1. ordered Mg0.2Cd0.8Te (space group #44): r2SCAN ΔEf -0.66 eV per atom
2. YScAuAg (space group #99): PBEsol ΔEf -0.59 eV per atom
3. Nb3N2 (space group #167): vdW-DF3-opt2 ΔEf -1.18 eV per atom
4. LiSc2BiO6 (space group #146): BEEF-vdW ΔEf -2.41 eV per atom
5. 2H-MoTe2 (space group #194): rVV10 ΔEf -0.18 eV per atom [experiment: MoTe2 (P21/m): formation enthalpy -84 kJ/mol, or -0.2902 eV/atom (powder, 298.15 K, quoted from O'Hare and Hope)]
6. ScInS2 (space group #194): HSE06 ΔEf -1.45 eV per atom
7. Hf2Pt3 (space group I4/mmm): LDA ΔEf -1.12 eV per atom
8. Rb2CuF5 (space group #123): PBEsol (remark: not the ground state; doubtful) ΔEf -2.17 eV per atom